Calculated properties

1. α-BeI2 [Ibam]: PET-OMAD-S+D3(BJ) (machine-learned potential) mean atomic volume 30.0 Å^3/atom [expt.: volume = 34.29 Å³/atom (diffraction)]
2. ZnRuFe2 [Fm-3m]: GGA-PBEsol mean atomic volume 12.4 Å^3/atom
3. HAuO2 [Pnma], at 10 GPa: PET-OMat-S (machine-learned potential) mean atomic volume 10.2 Å^3/atom
4. InPdY [F-43m]: GGA-PBE mean atomic volume 24.9 Å^3/atom
5. ZrHfSr2O6 [P4/mmm], at 5 GPa: PET-OMat-S (machine-learned potential) mean atomic volume 13.9 Å^3/atom
6. Mo2Se3Te [P3m1], -0.75% uniaxial strain along [0001]: PBE+D3(BJ) mean atomic volume 20.6 Å^3/atom
7. GeSi2O6 [C2]: MACE-MPA-0 (machine-learned potential) mean atomic volume 13.6 Å^3/atom
8. TaRuRhCo [Pmmm], +3% uniaxial strain along [010]: GGA-PBEsol mean atomic volume 13.6 Å^3/atom
9. W4Se5Te3 [P3m1], -0.75% biaxial strain in the (0001) plane: PET-MAD-S 1.6+D3(BJ) (machine-learned potential) mean atomic volume 22.1 Å^3/atom
10. MoNbSe4 [P21/m]: PBE+D3(BJ) mean atomic volume 20.6 Å^3/atom
11. SnSe [Cmcm], -1% uniaxial strain along [100]: vdW-DF-C09 mean atomic volume 26.4 Å^3/atom [expt.: unstrained SnSe (Fm-3m): volume = 27.27 Å³/atom (diffraction)]
12. MnFe3 [Pm-3m]: MEAM (force field) mean atomic volume 11.9 Å^3/atom
13. PbSnSbBi [R3m]: GGA-PBE mean atomic volume 34.7 Å^3/atom
14. Ag2Cu3InSn2 [Pm], +1% biaxial strain in the (100) plane: r²SCAN mean atomic volume 18.2 Å^3/atom
15. Sn2Cu3Ag3 [Pm]: GGA-PBEsol mean atomic volume 16.1 Å^3/atom
16. 14H-SiC, +0.5% biaxial strain in the (10-10) plane: Vashishta (force field) mean atomic volume 10.4 Å^3/atom [expt.: unstrained SiC (P3m1): volume = 10.35 Å³/atom (diffraction)]